DFT results

formula; expt.; theory; Voigt–Reuss–Hill shear modulus [GPa]; VRH Young's modulus [GPa]; C11 [GPa]; C12 [GPa]; C44 [GPa]
rock-salt lead(II) selenide; shear modulus = 25.9 GPa (clausthalite), Young's modulus = 64.8 GPa, C11 = 124 GPa (cubic), C12 = 19.8 GPa (rock salt, 195.8 K), C44 = 15.9 GPa (300 K); DFT (PBE); 27.34; 68.65; 115.7; 12.40; 17.34